When CuNiCo2O4 (P2/m) is calculated with r2SCAN+U, the largest local moment is 2.56 Bohr magnetons, the magnetization is 0.46 T and the min(E_non-FM) − EFM is -42 meV per magnetic atom.

We ran DFT-r2SCAN on Y3Sc2Ge3 (P63/mcm) (remark: the magnetic order is undecided) and found that its largest local moment is 0.15 Bohr magnetons, its magnetization is 0.04 T, its abs((N_↑ − N_↓)/(N_↑ + N_↓)) at EF is 19 % and its min(E_non-FM) − EFM is 3 meV per magnetic atom.

We ran DFT-r2SCAN on TaMoS4 (P-6m2) and found that its largest local moment is 0.26 Bohr magnetons, its magnetization is 0.06 T, its abs((N_↑ − N_↓)/(N_↑ + N_↓)) at EF is 46 % and its min(E_non-FM) − EFM is 11 meV per magnetic atom.

When Sr2CrSbO6 (C2/m) is calculated with r2SCAN+U, the largest local moment is 2.43 Bohr magnetons, the magnetization is 0.00 T and the min(E_non-FM) − EFM is -1 meV per magnetic atom. Experiment gives Sr2CrSbO6 (P-1) an ordered moment of 2.368 μB (for Cr, 2 K, neutron powder diffraction).

We ran DFT-r2SCAN on LiNb2O5 (Cc) (remark: the magnetic order is undecided) and found that its largest local moment is 0.27 Bohr magnetons, its magnetization is 0.13 T, its abs((N_↑ − N_↓)/(N_↑ + N_↓)) at EF is 100 % and its min(E_non-FM) − EFM is 1.2 meV per magnetic atom.

When CrPSe3 (C2/m) is calculated with r2SCAN+rVV10, the largest local moment is 3.10 Bohr magnetons, the magnetization is 0.34 T, the abs((N_↑ − N_↓)/(N_↑ + N_↓)) at EF is 40 % and the min(E_non-FM) − EFM is 6 meV per magnetic atom.

When WAl2 (Fm-3m) is calculated with DFT-HSE06, the largest local moment is 1.47 Bohr magnetons and the magnetization is 0.42 T.

When Li2MnSn (Fm-3m) is calculated with DFT-r2SCAN, the largest local moment is 4.39 Bohr magnetons, the magnetization is 0.00 T, the abs((N_↑ − N_↓)/(N_↑ + N_↓)) at EF is 0.0 % and the min(E_non-FM) − EFM is -15 meV per magnetic atom.